{"formula": "orthorhombic CdZn₃S₂Te₂", "sg": "Cmm2", "case": "Ga dopant on a Zn site (Ga_Zn) (site 2 of 2), doped with 8.33% gallium and biaxially strained by -2% in the (010) plane (tetragonal {100})", "xc": "PBEsol", "a-axis length [Å]": 8.053, "lattice parameter b [Å]": 8.475, "cell length c [Å]": 5.683, "volume change per atom [%]": 0.312}
{"formula": "fluorite-type PtAl2", "sg": "Fm-3m", "experimental value": "a = 5.91 Å (fluorite, 298 K), density 7.963 g/cm³ (X-ray)", "xc": "PBE", "a-axis length [Å]": 5.944, "ρ [g/cm3]": 7.878, "average nearest-neighbour interatomic distance [Å]": 2.574, "minimum atomic pair distance r_min [Å]": 2.574}
{"formula": "AlB2-type magnesium diboride", "case": "Fe dopant on a Mg site (Fe_Mg), substitution level 1/8", "xc": "PBE", "a-axis length [Å]": 3.053, "cell length c [Å]": 3.419, "average distance from the impurity site to the 12 nearest atoms [Å]": 2.396, "volume change per atom [%]": -4.089}
{"formula": "W2Mo2Se5Te3", "sg": "P3m1", "case": "Nb substituting for Mo (site 1 of 2), 1 in 6", "xc": "PBE+D3(BJ)", "a-axis length [Å]": 3.368, "cell length c [Å]": 26.07, "average distance from the impurity site to the 6 nearest atoms [Å]": 2.652, "volume change per atom [%]": 0.273}
{"formula": "tetragonal FeNi₆In", "sg": "P4/mmm", "case": "Co dopant on a Ni site (Co_Ni) (next to 4 In and 8 Ni), Co doping level: 4.17%", "xc": "PBEsol", "a-axis length [Å]": 3.598, "cell length c [Å]": 7.120, "average distance from the impurity site to the 12 nearest atoms [Å]": 2.598, "volume change per atom [%]": -0.011}
{"formula": "orthorhombic NbWCN", "sg": "Pmm2", "xc": "PBE", "a-axis length [Å]": 2.864, "lattice parameter b [Å]": 2.947, "cell length c [Å]": 5.120}
{"formula": "karrooite (magnesium dititanate)", "sg": "Cmcm", "experimental value": "a = 3.739, b = 9.719, c = 10.016 Å (powder XRD, on the paper's own axes), density 3.66 g/cm³ (theoretical full density)", "xc": "PBE", "a-axis length [Å]": 3.753, "lattice parameter b [Å]": 9.816, "cell length c [Å]": 10.12, "ρ [g/cm3]": 3.562, "average nearest-neighbour interatomic distance [Å]": 1.899, "minimum atomic pair distance r_min [Å]": 1.811}
{"formula": "orthorhombic PbAl₂S₄", "sg": "Cccm", "xc": "PBEsol", "a-axis length [Å]": 5.929, "lattice parameter b [Å]": 10.28, "cell length c [Å]": 10.34}